DFT results

1. ZrSiO4 (space group P21): GGA-PBE volume 17.6 Å³ per atom [experiment: ZrSiO4 (I41/amd): volume = 10.99 Å³/atom (diffraction)]
2. 3R-TaS2 (space group R3m): LDA volume 18.0 Å³ per atom [experiment: TaS2 (Fmm2): volume = 35.06 Å³/atom (diffraction)]